Computed values

β-HgS (F-43m); DFT (PBEsol); direction-averaged lattice contribution to the thermal conductivity at 300 K: 1.649 W m-1 K-1; mean κ_lat of the monoisotopic crystal at T = 300 K: 1.653 W m-1 K-1
GaAl2N3 (I-4m2, #119), (001) plane strained biaxially by -2%; PET-OMat-S+D3(BJ) (machine-learned potential); direction-averaged lattice contribution to the thermal conductivity at 300 K: 134.1 W m-1 K-1; κ_L perpendicular to c at 300 K: 156.6 W m-1 K-1; mean κ_lat of the monoisotopic crystal at T = 300 K: 141.6 W m-1 K-1
wurtzite ZnS (P63mc, #186), (10-10) plane strained biaxially by -1%; PET-OMAD-S (machine-learned potential); direction-averaged lattice contribution to the thermal conductivity at 300 K: 42.05 W m-1 K-1; κ_L perpendicular to c at 300 K: 41.66 W m-1 K-1; κ_L,c(300 K): 42.85 W m-1 K-1; mean κ_lat of the monoisotopic crystal at T = 300 K: 48.49 W m-1 K-1 [lab value: unstrained ZnS (phase not stated): thermal conductivity 27 W/(m K) (300 K, pulse method); unstrained ZnS (wurtzite, P63mc): thermal conductivity 27 W/(m K) (in the basal plane); unstrained ZnS (zincblende, F-43m): thermal conductivity 26.4 W/(m K) (273 K, mineral)]
MgZnS2 (Pmn21, #31); PET-OMat-S+D3(BJ) (machine-learned potential); direction-averaged lattice contribution to the thermal conductivity at 300 K: 7.075 W m-1 K-1; mean κ_lat of the monoisotopic crystal at T = 300 K: 7.246 W m-1 K-1
cubic GaSb; DFT (PBEsol); direction-averaged lattice contribution to the thermal conductivity at 300 K: 32.01 W m-1 K-1; mean κ_lat of the monoisotopic crystal at T = 300 K: 32.87 W m-1 K-1 [lab value: thermal conductivity 40 W/(m K) (300 K)]
GeSi5 (I-4m2, #119), -2% uniaxial strain parallel to [110]; PET-OMat-S (machine-learned potential); direction-averaged lattice contribution to the thermal conductivity at 300 K: 58.28 W m-1 K-1; κ_L perpendicular to c at 300 K: 64.55 W m-1 K-1; mean κ_lat of the monoisotopic crystal at T = 300 K: 64.37 W m-1 K-1
2H-ScCuO2 (P63/mmc), +1.12% shear strain between [0001] and [11-20]; r2SCAN meta-GGA (remark: doubtful: differences from other cells or methods may come from unequal k-meshes, smearings or other settings); direction-averaged lattice contribution to the thermal conductivity at 300 K: 23.74 W m-1 K-1; κ_L perpendicular to c at 300 K: 20.95 W m-1 K-1; κ_L,c(300 K): 29.33 W m-1 K-1; mean κ_lat of the monoisotopic crystal at T = 300 K: 24.40 W m-1 K-1
GeSi3 (P3m1, #156), at 4 GPa; DFT (PBEsol) (remark: doubtful: two programs disagree under PBEsol); direction-averaged lattice contribution to the thermal conductivity at 300 K: 61.44 W m-1 K-1; κ_L,c(300 K): 45.57 W m-1 K-1; mean κ_lat of the monoisotopic crystal at T = 300 K: 68.68 W m-1 K-1 [lab value: Si0.75Ge0.25 (alloy, amorphous): thermal conductivity 0.76 W/(m K) (298 K, sputtered film, out-of-plane), thermal conductivity 0.76 W/(m K) (298 K, cross-plane, sputtered film)]